DFT results

Formula, Space group, Case, Functional, Remark, Result, experiment
Pb₂H₂O₂ClBr, P3m1, -, r2SCAN, -, lattice parameter along the a axis 4.196 Å; c-axis length 10.25 Å; calculated density 5.991 g/cm3; average distance from each atom to its closest neighbor 1.818 Å, -
Ba₂SeH₂, P3̄m1, 8 GPa, r2SCAN, -, lattice parameter along the a axis 4.306 Å; c-axis length 7.169 Å; calculated density 5.131 g/cm3; average distance from each atom to its closest neighbor 2.675 Å; smallest first-neighbour distance of barium 2.561 Å; maximum first-shell bond length around barium 2.612 Å, -
YCo3B2, P6/mmm, at 10 GPa, r2SCAN, -, lattice parameter along the a axis 4.935 Å; c-axis length 2.910 Å; calculated density 7.772 g/cm3; average distance from each atom to its closest neighbor 2.172 Å; smallest first-neighbour distance of cobalt 2.036 Å; maximum first-shell bond length around cobalt 2.036 Å, "YCo3B2 (P6/mmm) at ambient pressure: a = 5.032, c = 3.025 Å (X-ray diffraction)"
rock-salt HfN, Fm-3m, -0.8% uniaxial strain along [111], r2SCAN, -, lattice parameter along the a axis 4.521 Å; calculated density 13.84 g/cm3; average distance from each atom to its closest neighbor 2.261 Å; smallest first-neighbour distance of hafnium 2.261 Å; maximum first-shell bond length around hafnium 2.261 Å; mean ε_trans 0.252 %, "unstrained HfN (B1 (NaCl), Fm-3m): a = 4.524 Å; unstrained HfN (fcc, Fm-3m): density 13.94 g/cm³"
Cs₂SrPb₂Se₂S₂, C2/m, -, r2SCAN, doubtful: two programs disagree under PBEsol, lattice parameter along the a axis 18.85 Å, -
Na₄RaP₂, R3̄m, -2% uniaxial strain parallel to [11̄00], HSE06, -, lattice parameter along the a axis 4.844 Å; c-axis length 26.41 Å; calculated density 3.482 g/cm3; average distance from each atom to its closest neighbor 2.944 Å; smallest first-neighbour distance of radium 3.520 Å; maximum first-shell bond length around radium 3.697 Å, -
Ga2Al4N5P, P3m1, +2.25% biaxial strain in the (11-20) plane, r2SCAN, -, lattice parameter along the a axis 3.277 Å; c-axis length 16.33 Å; calculated density 3.879 g/cm3; average distance from each atom to its closest neighbor 1.957 Å; smallest first-neighbour distance of nitrogen 1.913 Å; maximum first-shell bond length around nitrogen 2.001 Å, -
MgCd₂S₃, P3̄m1, -1.5% biaxial strain parallel to (0001), r2SCAN, -, lattice parameter along the a axis 3.744 Å; c-axis length 9.436 Å; calculated density 5.007 g/cm3; average distance from each atom to its closest neighbor 2.655 Å; smallest first-neighbour distance of magnesium 2.610 Å; maximum first-shell bond length around magnesium 2.610 Å, -
ScIn2AlN4, Cmmm, -, HSE06, -, lattice parameter along the a axis 6.332 Å; b lattice parameter 8.931 Å; c-axis length 3.182 Å; calculated density 6.600 g/cm3; average distance from each atom to its closest neighbor 2.183 Å, -
RbKCaSnO₄, P2/m, +1.5% biaxial strain parallel to (001), r2SCAN, -, lattice parameter along the a axis 5.960 Å; b lattice parameter 3.395 Å; c-axis length 6.483 Å; calculated density 4.598 g/cm3; average distance from each atom to its closest neighbor 2.314 Å; smallest first-neighbour distance of rubidium 2.863 Å, -
CaO2, C2/c, +3% uniaxial strain along [010], r2SCAN, -, lattice parameter along the a axis 7.036 Å; b lattice parameter 3.664 Å; c-axis length 6.628 Å; calculated density 3.201 g/cm3; average distance from each atom to its closest neighbor 1.790 Å; smallest first-neighbour distance of oxygen 1.490 Å, unstrained CaO2 (I4/mmm): density 3.23 g/cm³
MgPb3Sn2Te6, C2/m, at 4 GPa, HSE06, -, lattice parameter along the a axis 19.16 Å; b lattice parameter 4.387 Å; c-axis length 8.806 Å; calculated density 7.616 g/cm3; average distance from each atom to its closest neighbor 3.041 Å, -